At the r²SCAN level, Ba₄(CN₂)N₂ in Pnma, no. 62 shows a r2SCAN band gap before spin-orbit correction of 1.39 eV.

According to r²SCAN, NaBrF6 in C2/m has a r2SCAN band gap before spin-orbit correction of 4.05 eV.

At the r²SCAN level, Li3ScSe3 in R-3 shows a r2SCAN band gap before spin-orbit correction of 2.23 eV.

At the r²SCAN level, BaLaAuSeS₂ in Cmcm, no. 63 shows a r2SCAN band gap before spin-orbit correction of 2.00 eV.

According to r²SCAN, InSeF in C2/m has a r2SCAN band gap before spin-orbit correction of 1.40 eV.

According to r²SCAN, BaSn2O3 in C2 has a r2SCAN band gap before spin-orbit correction of 2.05 eV.

As measured, CuAlS2 (I-42d) has a band gap of 3.49 eV (300 K, optical). According to r²SCAN, CuAlS2 in P-4m2 has a r2SCAN band gap before spin-orbit correction of 1.96 eV.

At the r²SCAN level, RbTlCeCl6 in P-31c shows a r2SCAN band gap before spin-orbit correction of 1.25 eV.

At the r²SCAN level, BaYF5 in C2/c shows a r2SCAN band gap before spin-orbit correction of 7.19 eV.

At the r²SCAN level, TiSn6F16 in C2/c shows a r2SCAN band gap before spin-orbit correction of 2.60 eV.

At the r²SCAN level, SnPTe₃ in Pc, no. 7 shows a r2SCAN band gap before spin-orbit correction of 0.82 eV.

According to r²SCAN, K2Sc2P2O in I4/mmm has a r2SCAN band gap before spin-orbit correction of 0.11 eV.

According to r²SCAN, Ga₂GeBr₈ in C2/m, no. 12 has a r2SCAN band gap before spin-orbit correction of 2.98 eV.

According to r²SCAN, K₂PtAs₂ in Cmcm, no. 63 has a r2SCAN band gap before spin-orbit correction of 0.30 eV.

Measurements on Ba3Lu4O9 (R3) find a band gap of 5.64 eV (powder, diffuse reflectance). At the r²SCAN level, Ba3Lu4O9 in R32 shows a r2SCAN band gap before spin-orbit correction of 3.60 eV.

According to r²SCAN, KAgThS₃ in Cmcm, no. 63 has a r2SCAN band gap before spin-orbit correction of 2.86 eV.

According to r²SCAN, LaAg₅Te₄ in Immm, no. 71 has a r2SCAN band gap before spin-orbit correction of 0.26 eV.

According to r²SCAN, Cs₂BaCu₂H₆ in C2/m, no. 12 has a r2SCAN band gap before spin-orbit correction of 1.47 eV.

At the r²SCAN level, C₁₂H₁₈S₆ in R3̄, no. 148 shows a r2SCAN band gap before spin-orbit correction of 3.68 eV.

In experiments on MnP4 (monoclinic 8-layer (8L), C2/c), the band gap is 0.28 eV (single crystal, thermal gap, twice the resistivity activation energy, resistivity vs temperature). According to r²SCAN, 2-manganese tetraphosphide has a r2SCAN band gap before spin-orbit correction of 0.63 eV.

According to r²SCAN, TaIrCuAl in F4̄3m, no. 216 has a r2SCAN band gap before spin-orbit correction of 0.30 eV.

According to r²SCAN, (NO₂)AsF₆ (nitryl hexafluoroarsenate) in C2/m, no. 12 has a r2SCAN band gap before spin-orbit correction of 4.15 eV.

According to r²SCAN, C₅H₆O₃ in P2₁/c, no. 14 has a r2SCAN band gap before spin-orbit correction of 4.23 eV.

According to r²SCAN, BaReO₄Cl in Pmn2₁, no. 31 has a r2SCAN band gap before spin-orbit correction of 3.87 eV.

At the r²SCAN level, ThNI (thorium nitride iodide) in P4/nmm, no. 129 shows a r2SCAN band gap before spin-orbit correction of 3.06 eV.

According to r²SCAN, Fr₂TeS₂ in Cmc2₁, no. 36 has a r2SCAN band gap before spin-orbit correction of 1.55 eV.

At the r²SCAN level, ZnNi(CN)₄ (zinc nickel cyanide) in P4₂/mcm, no. 132 shows a r2SCAN band gap before spin-orbit correction of 3.43 eV.

According to r²SCAN, Mg2InTaO6 in R3 has a r2SCAN band gap before spin-orbit correction of 4.46 eV.

At the r²SCAN level, Rb₂CdPH in P2₁/m, no. 11 shows a r2SCAN band gap before spin-orbit correction of 1.96 eV.

According to r²SCAN, La₂MgHfO₆ in R3̄, no. 148 has a r2SCAN band gap before spin-orbit correction of 4.85 eV.

According to r²SCAN, Ag₂ScAlSe₄ in Pmn2₁, no. 31 has a r2SCAN band gap before spin-orbit correction of 2.01 eV.

According to r²SCAN, CsTl2MgCl5 in Immm has a r2SCAN band gap before spin-orbit correction of 4.20 eV.